First-principles data

crystal	symmetry	case	method	remark	result	experimental value
C₄H₄N₆S₅	P2₁/c, no. 14	-	rVV10	-	formation energy from the elements 0.11 eV atom⁻¹	-
Mo₄TaSe₁₀	P1, no. 1	at p = 4.5 GPa	r²SCAN+D3(BJ)	-	mean atomic volume 19.1 Å³ per atom	-
Cu2ZnCl4	I-42m	-	HSE06 hybrid DFT	-	formation energy from the elements -0.92 eV atom⁻¹	-
MoW₂Se₄Te₂	P-6m2, no. 187	-	rev-vdW-DF2	-	formation energy from the elements -0.42 eV atom⁻¹	-
CuAu-type PtNi	-	+2.4% biaxial (100) strain at constant perpendicular cell length	EAM (force field)	-	ΔE vs. the undeformed cell 19.98 meV atom⁻¹; mean in-plane stress σ_∥ (positive = tensile) 10.09 GPa	-
C₇H₄I₂Se	P2₁/m, no. 11	-	r²SCAN+D3(BJ)	doubtful	hole effective mass (harmonic mean over directions) 1.456 m₀	-
Hf2ZrScNb4	Cmm2	Cmm2 order with 67% unlike pairs	r2SCAN meta-GGA	-	DOS within ~0.4 eV of E_F 1.323 states/eV per atom; energy relative to the Cmm2 ordering with 0% unlike pairs 3.926 meV atom⁻¹	-
CB₄Cl₆O	R3m, no. 160	at p = 1 GPa	MN12-SX	-	calculated minimum direct energy gap 5.500 eV	-
Ga₂Ag₂Y	I4/mmm, no. 139	same cell size and shape as YAg₂Si₂	DFT (PBEsol)	-	DOS within ~0.2 eV of E_F 0.551 states/eV per atom	-
bcc Fe	Im-3m	spins up-up-down	DFT (PBEsol)	-	DOS within ~0.4 eV of E_F 1.281 states/eV per atom; spin polarisation in the vicinity of the Fermi level 10.84 %; largest local magnetic moment (spin contribution) 2.017 μ_B; ΔE vs. the FM-start solution 121.5 meV per Fe atom	Fe (Im-3m): ordered moment 2.2 μB (for Fe, neutron scattering)
wolframite-type zinc tungstate	-	uniaxial strain ε = +1% along [001]	HSEsol	-	calculated minimum direct energy gap 4.397 eV	-
weberite-type NbLa₃O₇	Pnma, no. 62	(100) biaxial strain, ε = -1.2%	r2SCAN meta-GGA	without LO-TO splitting	maximum zone-center phonon frequency (no LO-TO splitting) 814 cm-1	-
AlSeCl7	P1	-	evGW0@PBEsol	-	calculated band gap 5.78 eV	-
H₆InGaN₂F₆	Cm, no. 8	(001) biaxial strain, ε = +2%	DFT-LDA	doubtful	hole effective mass (harmonic mean over directions) 4.517 m₀	-
K3FeO4	I4/mmm	-	HSE06 hybrid DFT	-	a 6.234 angstrom; c-axis length 7.371 angstrom; ρ 2.749 g cm⁻³; average nearest-neighbor distance 2.163 angstrom	-
GaAlS₂Te	Pmm2, no. 25	+3% [100]/[001] shear strain	r2SCAN meta-GGA	-	hole effective mass (harmonic mean over directions) 1.963 m₀; ΔE vs. the undeformed cell 1.750 meV atom⁻¹; shear stress 0.729 GPa	-
SrWF6	Fm-3m	started as Fm-3m	PET-MAD-S 1.6 (machine-learned potential)	without LO-TO splitting	maximum zone-center phonon frequency (no LO-TO splitting) 641 cm-1	-
In5Ga3Te4Se4	P3m1	-1.5% biaxial strain in the (0001) plane	r²SCAN+D3(BJ)	-	calculated band gap 0.51 eV	-
Pb₃SnSc₈N₂	Amm2, no. 38	-	PET-OMat-S (machine-learned potential)	without LO-TO splitting	maximum zone-center phonon frequency (no LO-TO splitting) 481 cm-1	-
VO	P63mc	-	HSE06 hybrid DFT	-	formation energy from the elements -1.62 eV atom⁻¹	VO (face-centred cubic, Fm-3m): formation enthalpy -431.8 kJ/mol (298 K)
Ga4Al4Se7S	P3m1	at 1.5 GPa	PET-MAD-S 1.6+D3(BJ) (machine-learned potential)	-	mean atomic volume 23.2 Å³ per atom	-
Pd₉MnV₂	P4/mmm, no. 123	-	DFT (PBEsol)	without LO-TO splitting	maximum zone-center phonon frequency (no LO-TO splitting) 235 cm-1	-
rutile niobium dioxide	P4₂/mnm, no. 136	-	revTPSS	-	DOS within ~0.2 eV of E_F 0.487 states/eV per atom	-
HgZnO2	R-3m	-2.4% biaxial strain in the (10-10) plane	r2SCAN meta-GGA	doubtful: a label or description may not fit the structure that was computed	hole effective mass (harmonic mean over directions) 1.117 m₀; ΔE vs. the undeformed cell 8.928 meV atom⁻¹; mean in-plane stress σ_∥ (positive = tensile) -4.642 GPa	-